| crystal | space group | case | method | remark | result | observed |
|---|---|---|---|---|---|---|
| HgMgTe2 | P-4m2 | neutral V_Mg center, 32-site supercell | r2SCAN | - | calculated largest Eg near the Fermi energy 0.964 eV; calculated energy gap between occupied and unoccupied states 0.000 eV | - |
| Sc10Se8SiSn | P4/m | - | r2SCAN | - | density 4.845 g/cm3; mean nearest-neighbor separation 2.703 Å; a-axis lattice constant 8.747 Å; unit-cell edge length c 5.502 Å; average bond length from Sn to its 6 closest atoms 2.802 Å; average bond length from Si to its 6 closest atoms 2.654 Å | - |
| BiIn2Sb (110) | I-42d | 4.7 Å slab | r2SCAN | - | conduction band minimum below the vacuum level 3.65 eV | - |
| Zr2RuPd | P4/mmm | neutral Ru vacancy, 32-atom cell, from the pure elements | PET-OMat-S (machine-learned potential) | - | formation energy E_f 1.61 eV | - |
| CaCdO7V2 | C2 | - | HSE06 | - | calculated band-gap energy 4.61 eV | - |
| Ba3Lu2O6 (101) | I4/mmm | 4.2 Å slab | r2SCAN | - | surface energy 0.74 J m⁻² | - |
| Janus SnSSe | P3m1 | sheet, 2 layers | r2SCAN+D3(BJ) | - | CBM effective mass 0.35 m_0 | - |
| Co2Ga5Sr | Immm | - | r2SCAN | - | atomic volume 17.3 Å^3/atom | - |
| GeTaW | P31m | Hf_Ta center, on 1 of 9 sublattice sites | rev-vdW-DF2 | - | DOS near EF (about ±0.4 eV) 0.468 states/eV per atom | - |
| Pb8S5Se3 | Pm | neutral Pb-on-S antisite (site 1 of 5), 32-atom cell | r2SCAN+rVV10 | - | calculated energy gap between occupied and unoccupied states 0.000 eV | - |
| Cu2MgO8V2 | C2/m | Cl_O center (next to 2 Cu and 1 V), on 1 of 16 sublattice sites | PBEsol | not the ground state | average of the 3 shortest interatomic distances from the doping site 2.410 Å; per-atom volume change ΔV/V0 0.766 % | - |
| Y4SnC2Bi | P-6m2 | (11-20) surface, 3.6 Å film | HSE06 | doubtful | calculated band-gap energy 0.53 eV | - |
| DyIn2Ni | Cmcm | - | r2SCAN | - | total magnetic moment per atom 1.24 Bohr magnetons per atom | - |
| AsBeHSr | P3m1 | neutral V_As center, 36-site supercell | r2SCAN | - | calculated largest Eg near the Fermi energy 0.699 eV; calculated energy gap between occupied and unoccupied states 0.000 eV | - |
| Cu7NiZn4 | P-1 | neutral V_Cu center (next to 6 Cu and 6 Zn), 24-site supercell | PBEsol | - | DOS near EF (about ±0.4 eV) 0.344 states/eV per atom | - |
| ZrTiSe2Te2 | P3m1 | neutral Zr vacancy, 24-atom cell, from the pure elements | PET-OMAD-S (machine-learned potential) | doubtful: it includes the strain energy of another functional's geometry | formation energy E_f 4.78 eV | - |
| GeH3In3Sn2Sr3 | R3 | - | r2SCAN | - | isotropic aggregate VS 2.341 km s⁻¹; θD from the mean sound velocity 267.7 K | - |
| CoPd | P-6m2 | - | v2-sregTM | - | DOS near EF (about ±0.4 eV) 0.945 states/eV per atom; spin polarisation in the vicinity of the Fermi level -63.77 %; highest spin magnetic moment among all atomic sites 2.067 μB | CoPd (alloy, Fm-3m): ordered moment 2 μB (for Co, neutron diffuse scattering) |
| chalcopyrite copper aluminum sulfide | - | vanadium substitutional on Al, on 1 of 8 sublattice sites | HSE06 | - | calculated largest Eg near the Fermi energy 2.285 eV; calculated energy gap between occupied and unoccupied states 2.285 eV; net μ_spin per cell 2 μB; highest spin magnetic moment among all atomic sites 1.820 μB | undoped CuAlS2 (chalcopyrite, I-42d): band gap 3.5 eV (298 K) |
| Zr4PN2 | Cmcm | neutral P vacancy, 28-atom cell, from the pure elements | r2SCAN+rVV10 | doubtful: it includes the strain energy of another functional's geometry | formation energy E_f 3.49 eV | - |
| PdV (001) | P4/nmm | 17.8 Å slab | r2SCAN | - | DOS near EF (about ±0.2 eV) 1.234 states/eV per atom | - |
| BiCuPd14 | Amm2 | neutral V_Pd center (site 4 of 7), relative to the pure elements, supercell of 32 atoms | HSE06 | doubtful: it includes the strain energy of another functional's geometry | formation energy E_f 1.28 eV | - |
| NiSTe | - | neutral V_Ni center in a sheet, 36-site supercell | GAM | doubtful | work function Φ 4.23 eV | - |
| Ba7BiO2Sb2 | I4/mmm | neutral V_Ba center (site 2 of 3), relative to the pure elements, supercell of 24 atoms | r2SCAN | - | formation energy E_f 1.37 eV | - |
| Ti2PBi | P63/mmc | neutral H interstitial, 32-atom cell | HSE06 | - | DOS near EF (about ±0.4 eV) 0.326 states/eV per atom | - |
| dizirconium silicide (Zr2Si) | I4/mcm | W_Zr center, on 1 of 16 sublattice sites | PBEsol | - | DOS near EF (about ±0.4 eV) 0.534 states/eV per atom | - |
| Pb4SSe2Te (001) | C2/m | 7.1 Å slab | r2SCAN | doubtful: the cell's symmetry or starting geometry may have kept it from a lower structure | conduction band minimum below the vacuum level 4.79 eV | - |
| rocksaline MgMoN2 | - | Ru_Mg center, on 1 of 8 sublattice sites | HSE06 | - | calculated largest Eg near the Fermi energy 1.306 eV; calculated energy gap between occupied and unoccupied states 1.306 eV | - |
| CaCl6Li2Mg | R3 | Sb_Mg center, on 1 of 4 sublattice sites | PBEsol+D3(BJ) | - | net μ_spin per cell 1 μB; highest spin magnetic moment among all atomic sites 0.710 μB | - |
| Al3InP4 | Cm | neutral H_i center, 48-site supercell | BEEF-vdW | - | calculated largest Eg near the Fermi energy 1.684 eV; calculated energy gap between occupied and unoccupied states 0.000 eV | - |
| Sr2Pd | Pnma | (001) surface, 19.3 Å film | r2SCAN | - | surface energy 0.41 J m⁻² | - |
| Ge2Pd2Y (100) | I4/mmm | 6.3 Å slab | r2SCAN | - | surface energy 1.45 J m⁻² | - |